First-principles data

Compound & Space group & Method & Shear modulus [GPa] & Young's modulus [GPa] & Poisson ratio & Density [g/cm³] & Hydrostatic bulk modulus [GPa] & Universal anisotropy index & experiment \\
\hline
TlSmS2 & R-3m & r²SCAN+rVV10 & 28.4 & 71.7 & 0.26 & 6.48 & 50.7 & 0.65 & - \\
orthorhombic PdRhTe$_{3}$ & No. 36 & r2SCAN & 35.3 & 94.7 & 0.34 & 8.42 & 98.9 & 0.05 & - \\
tetragonal BaAgGa$_{2}$Al & No. 119 & r2SCAN & 35.1 & 87.2 & 0.24 & 5.98 & 56.7 & 0.32 & - \\
hexagonal Ba$_{4}$SrAl$_{5}$Ge & No. 187 & r2SCAN & 21.6 & 53.5 & 0.24 & 4.16 & 33.7 & 0.02 & - \\
BaAu2S2 & I41/amd & r²SCAN+rVV10 & 10.9 & 30.2 & 0.38 & 7.52 & 40.5 & 5.9 & - \\
hexagonal Hf$_{6}$ZnBi$_{2}$ & No. 189 & r2SCAN & 60.8 & 155 & 0.28 & 13.1 & 114 & 0.14 & - \\
spinel cadmium ferrite & No. 227 & r²SCAN+U & 51.0 & 139 & 0.36 & 5.75 & 170 & 1.2 & density 5.76 g/cm³ (spinel, X-ray density) \\
tetragonal Cr$_{3}$FeRh$_{4}$ & No. 139 & r2SCAN & 109 & 274 & 0.26 & 9.65 & 192 & 0.97 & - \\
monoclinic Tl$_{2}$Pt(CN)$_{4}$ & No. 14 & r2SCAN & 6.6 & 17.8 & 0.35 & 5.45 & 17.9 & 2.5 & Tl2Pt(CN)4 (phase not stated): density 5.44 g/cm³ (single crystal, X-ray density from cell volume, orthorhombic, X-ray diffraction) \\
tetragonal Mn$_{2}$VF$_{6}$ & No. 136 & r²SCAN+U & 30.0 & 81.8 & 0.36 & 3.91 & 96.2 & 3.1 & - \\
CrP2 & C2/m & r2SCAN & 146 & 345 & 0.18 & 5.04 & 178 & 0.14 & - \\
orthorhombic Cs$_{3}$ReO$_{5}$ & No. 63 & r2SCAN & 14.7 & 38.2 & 0.30 & 5.66 & 31.2 & 0.28 & - \\
tetragonal Ca$_{5}$AgAl$_{2}$ & No. 140 & r2SCAN & 11.8 & 31.1 & 0.32 & 2.45 & 28.6 & 2.2 & - \\
monoclinic Mg$_{8}$PtZn$_{2}$ & No. 12 & r2SCAN & 30.3 & 76.0 & 0.25 & 4.07 & 50.8 & 0.90 & - \\
Mn(H2PO4)2·4H2O & P-1 & r²SCAN+U+rVV10 & 13.1 & 34.9 & 0.33 & 2.24 & 33.0 & 1.4 & - \\
Ti5Si4 & P41212 & r2SCAN & 102 & 250 & 0.22 & 4.30 & 151 & 0.06 & Young's modulus 241 GPa (polycrystal, nanoindentation at 50 mN), density 4.25 g/cm³ (tetragonal) \\
tetragonal MnRh$_{4}$CuGa$_{2}$ & No. 123 & r2SCAN & 86.1 & 227 & 0.32 & 10.4 & 207 & 0.84 & - \\
orthorhombic La$_{2}$Ga & No. 62 & r2SCAN & 19.0 & 49.4 & 0.30 & 6.51 & 41.4 & 0.09 & - \\
Y5Mg4Al4 & I4/m & r2SCAN & 25.9 & 67.3 & 0.30 & 3.33 & 56.2 & 5.7 & - \\
wurtzite lanthanum nitride & No. 186 & r2SCAN & 21.0 & 58.3 & 0.39 & 5.79 & 81.1 & 2.1 & LaN (phase not stated): density 6.85 g/cm³ (theoretical density, cubic); LaN (rocksalt (B1), Fm-3m): bulk modulus 135 GPa (powder, 300 K, high-pressure XRD) \\
orthorhombic AgB$_{3}$O$_{5}$ & No. 33 & r2SCAN & 39.5 & 106 & 0.34 & 3.97 & 110 & 4.4 & - \\
V4O7F5 & P1 & r²SCAN+U & 39.5 & 78.0 & -0.01 & 3.45 & 17.0 & 3.1 & - \\
tetragonal YTiSn & No. 129 & r2SCAN & 44.5 & 113 & 0.27 & 5.85 & 80.7 & 1.4 & - \\
tetragonal TaVMn$_{2}$ & No. 123 & r2SCAN & 125 & 322 & 0.29 & 11 & 253 & 0.62 & - \\
orthorhombic Ag$_{3}$(NO$_{3}$)$_{2}$(N$_{3}$) & No. 36 & r2SCAN & 7.8 & 21.9 & 0.40 & 4.53 & 31.4 & 3.3 & - \\
tetragonal Ti$_{4}$CoBi$_{2}$ & No. 140 & r2SCAN & 55.1 & 136 & 0.24 & 8.18 & 85.9 & 0.09 & - \\
UBe13 & Fm-3c & r2SCAN & 136 & 292 & 0.08 & 4.41 & 115 & 0.01 & density 4.37 g/cm³, bulk modulus 93 GPa (cubic, adiabatic, approximate); UBe13 (phase not stated): Poisson's ratio 0.05 (polycrystal, 4 to 300 K, ultrasound velocities) \\
tetragonal La$_{2}$Au$_{3}$Zn$_{4}$Ga & No. 115 & r2SCAN & 17.8 & 50.1 & 0.41 & 9.75 & 90.7 & 1.4 & - \\
monoclinic TaPd$_{4}$In & No. 12 & r2SCAN & 33.2 & 92.6 & 0.39 & 12.4 & 117 & 19 & - \\
orthorhombic PtSn$_{4}$ & No. 68 & r2SCAN & 36.5 & 93.5 & 0.28 & 9.29 & 70.6 & 0.37 & - \\
perovskite Ti$_{3}$AlC & - & r2SCAN & 109 & 267 & 0.23 & 4.19 & 162 & 0.13 & shear modulus 83.4 GPa (powder), Young's modulus 208.9 GPa (powder), Poisson's ratio 0.25 (powder), bulk modulus 140.4 GPa (powder) \\
trigonal SrMgPt$_{2}$Ge$_{2}$ & No. 164 & r2SCAN & 37.5 & 98.8 & 0.32 & 8.93 & 85.9 & 0.78 & - \\